DFT results

Q: What does DFT (PBEsol) give for KBaBi in P-62m, No. 189 (remark: doubtful: the gap is so narrow that the bands may be inverted)?
A: The directional harmonic mean hole mass ⟨1/mh*⟩⁻¹ is 0.141 m_0.

Q: What does HSE06+D3 give for C12H12S4 in C2/m (at 4.5 GPa)?
A: The crystal density is 1.857 g/cm3, the mean nearest-neighbour distance is 1.220 Å and the average distance from the S site to its first coordination shell is 1.696 Å.

Task: estimate the r²SCAN+rVV10 result for C19Cr2Fe3O19Sb2 in P-1, No. 2 (-1% uniaxial strain along [010]).
Answer: average volume per atom 15.1 Å³ per atom
In the lab, unstrained C19Cr2Fe3O19Sb2 (P-1) shows a volume of 16.67 Å³/atom (293 K, diffraction).

Q: What does DFT (PBEsol) give for TiZrW2C4 in P2/m, No. 10?
A: The Debye temperature derived from elastic moduli is 673.0 K.

Task: estimate the PET-OMat-S (machine-learned potential) result for NbV2Pb6 in C222, No. 21.
Answer: formation energy 0.51 eV atom⁻¹

Task: estimate the TPSS result for cubic monocalcium silicate perovskite in Pm-3m, No. 221 (-0.75% biaxial strain in the (001) plane).
Answer: electron band mass 0.40 m_0

Task: estimate the GLLB-SC result for InAl5N6 in P3m1, No. 156 (-3% biaxial strain in the (0001) plane) (remark: doubtful: the differences between the cells may be largely numerical noise or rounding).
Answer: electron band mass 0.48 m_0

Task: estimate the DFT (PBEsol) result for Ta2VO6 in P42/mnm (-1% biaxial strain in the (100) plane) (remark: not the ground state).
Answer: largest single-site spin moment (m_max) 2.103 Bohr magnetons, strain energy 1.680 meV/atom and mean in-plane stress (negative in compression) -2.264 GPa